Calculated properties

DFT (LDA) gives the cubic GeNiSi(110) surface (F-43m, No. 216) (7.8 Å film) a work function of 4.9 eV.
DFT (PBEsol) gives the tetragonal Fe2As(001) surface (P4/nmm, No. 129) (5.8 Å film) a work function of 4.3 eV.
DFT (PBE) gives the orthorhombic TiNbO4(100) surface (Cmmm, No. 65) (13.2 Å film) a work function of 4.9 eV.
DFT (PBEsol) gives the orthorhombic Ru3NiPt2Al6(010) surface (Cmmm, No. 65) (19.2 Å film) a work function of 4.9 eV.
DFT (PBE) predicts that the tetragonal In2AgSn(110) surface (P4/mmm, No. 123) (4.7 Å film) has a work function of 4.2 eV.
DFT (r2SCAN) gives the monoclinic ordered Ga0.5Al0.5Sb(010) surface (Cm, No. 8) (5.6 Å film) a work function of 4.5 eV.
hybrid DFT (HSE06) predicts that a sheet of KYF2I2 (R3m) (2 layers) (remark: doubtful) has a work function of 7.1 eV.
DFT (PBE) gives the orthorhombic MoGeSi(001) surface (Cmcm, No. 63) (4.6 Å film) a work function of 4.3 eV.
DFT (LDA) predicts that a 2D sheet of monoclinic VSnS4 (C2/m, No. 12) (1 layer) (remark: doubtful: the cells may differ in a second way, such as a distortion that only some of them made, so their differences needn't come from the stated change) has a work function of 6.2 eV.
DFT (PBEsol) predicts that a 2D sheet of Hf2ZrSe5Te (remark: doubtful) has a work function of 5.0 eV.
DFT (r2SCAN) gives the orthorhombic TaW2Mo(010) surface (Cmm2, No. 35) (6.8 Å film) a work function of 4.8 eV.
PW91 gives the orthorhombic CaGa(100) surface (Cmcm, No. 63) (5.9 Å film) a work function of 2.1 eV.
DFT (r2SCAN) predicts that the (110) surface of RuFe2Ni (P4/mmm) (8.4 Å film) has a work function of 4.8 eV.
In the lab, InSe (R3m) shows a work function of 4.5 eV ((001) face, XPS secondary-electron cutoff). DFT (PBEsol) predicts that the orthorhombic InSe(010) surface (Pnnm, No. 58) (11.1 Å film) has a work function of 4.2 eV.
RPBE predicts that the (100) surface of TiTaGeSi3 (C2) (8.5 Å film) has a work function of 4.1 eV.
HSEsol gives a sheet of BiAlS3 (P3m1) (3 layers) (remark: doubtful: the step to a band edge, which was taken from another method's bands, may not hold here) a work function of 3.4 eV.
PBE+rVV10L gives a 2D sheet of monoclinic HfZr2Se5Te (Cm, No. 8) (2 layers) (remark: doubtful) a work function of 5.1 eV.
DFT (LDA) predicts that the rutile-type IrO2(001) surface (7.9 Å film) has a work function of 4.8 eV.
DFT (LDA) predicts that a 2D sheet of rhombohedral TiZrNTe2 (R3m, No. 160) (1 layer) (remark: doubtful) has a work function of 4.7 eV.
DFT (PBE) gives the MnP-type CrP(100) surface (5.3 Å film) (remark: doubtful) a work function of 5.0 eV.
In experiments on Tl (β, Im-3m), the work function is 3.78 eV (polycrystal, 533 K, photoemission). RPBE gives the (111) surface of Tl (Im-3m) (16.1 Å film) a work function of 3.3 eV.
optB86b-vdW gives the tetragonal NiCuAl2(110) surface (P4/mmm, No. 123) (8.3 Å film) a work function of 4.8 eV.
r²SCAN+D3(BJ)-ATM gives the (100) surface of TiIrO4 (Cmmm) (9.5 Å film) a work function of 6.0 eV.
DFT (PBE) predicts that the orthorhombic InAl4As4Sb(010) surface (Imm2, No. 44) (6.2 Å film) has a work function of 4.9 eV.